DFT results

At the r2SCAN level, MgSe (space group R3m) (+3% uniaxial strain along [1-100], other dimensions held) shows a mean distance to the nearest neighbour of 2.597 Å, a shortest distance from Se to its first shell of neighbours of 2.595 Å and a longest distance from Se to its first shell of neighbours of 2.616 Å. At the PBEsol level, HfGaAl (space group Pmma) shows a lowest optical phonon at the zone centre (negative if imaginary) of 66.69 cm⁻¹. According to vdW-DF, HfSn$_2$S$_6$ (space group No. 148) has a mean electron mass of 0.49 electron masses. According to HSE06+D3, Hf$_2$SnSe$_6$ (space group No. 164) ((0001) biaxial strain, ε = +1%) (remark: without LO-TO splitting) has a top optical phonon of 268 cm⁻¹. According to r2SCAN, KGaSe$_2$ (space group No. 122) has a lattice constant a of 7.273 Å, a lattice constant c of 8.732 Å, a density of 3.836 g/cm³, a mean distance to the nearest neighbour of 2.628 Å and a mean distance from Ga to its 4 nearest neighbours of 2.416 Å. At the PBEsol level, ScZr$_4$TiSi$_4$ (space group No. 83) shows a density of states within about 0.2 eV of the Fermi level of 0.976 states/eV per atom, a shear modulus (Hill average) of 89.89 GPa, a Young's modulus (Hill average) of 221.1 GPa, an elastic constant C11 of 252.4 GPa, an elastic constant C12 of 74.31 GPa and an elastic constant C13 of 94.25 GPa. At the HSE06 level, Zr$_2$VC (space group No. 187) (at the lattice parameters of Zr$_2$TiC) shows a calculated band gap of 0.00 eV. At the r²SCAN+D3(BJ) level, Mg$_2$HgZnTe$_4$ (space group No. 25) shows a volume of 32.2 Å³ per atom. At the LDA level, GaAlTe$_2$Se (space group No. 8) shows a volume of 28.0 Å³ per atom. According to r2SCAN, LuInSi$_2$O$_7$ (space group No. 5) has an energy of formation of -3.03 eV per atom. At the HSE06 level, MnAlSi (space group No. 62) shows a mean electron mass of 0.88 electron masses. According to HSE06, rhombohedral Bi (space group R-3m) (+1.5% uniaxial strain along [1-100]) has a volume of 36.1 Å³ per atom. Experiment gives unstrained Bi (R-3m) a volume of 35.38 Å³/atom (diffraction). At the PBEsol level, InGa3As4 (space group I-42m) (at 1.5 GPa) shows a lowest optical phonon at the zone centre (negative if imaginary) of 61.19 cm⁻¹. According to LDA, MgMnP (space group No. 129) (remark: doubtful: it relaxed to a cell whose proportions differ from the given one's by over 8%) has a volume of 13.7 Å³ per atom. At the HSE06 level, La$_3$P$_2$S (space group No. 71) (remark: without LO-TO splitting) shows a top optical phonon of 267 cm⁻¹. At the r2SCAN level, HgN$_2$ (space group No. 12) shows an energy of formation of 0.06 eV per atom. At the r2SCAN level, Na3MnH6 (space group R-3) shows a largest spin moment on one atom of 1.679 μB. According to r2SCAN, LaY$_2$Tl$_3$S$_3$TeSe$_2$ (space group No. 8) has a hole mass (harmonic mean over directions) of 0.399 m_e, a highest zone-centre vibration of the computed cell of 232.3 cm⁻¹ and an energy of mixing from La3Tl3S3TeSe2 and Y3Tl3S3TeSe2 in the Cm structure of 5.905 meV/atom. According to PBEsol+D3(BJ), K3La3S3TeSe2 (space group Cm) (remark: doubtful) has a mean electron mass of 0.67 electron masses. At the r2SCAN level, MgPbSeS (space group I41md) shows a lowest optical phonon at the zone centre (negative if imaginary) of -125.0 cm⁻¹. At the rVV10 level, PdGeS4 (space group P2/m) shows an energy of formation of -0.33 eV per atom. According to r2SCAN, Ca$_2$PtSe (space group No. 166) has a mean electron mass of 0.21 electron masses. At the mBEEF level, cesium tellurate (space group No. 139) shows an energy of formation of -1.51 eV per atom. At the optPBE-vdW level, Mo$_2$Ge$_3$ (space group No. 139) shows a volume of 15.6 Å³ per atom.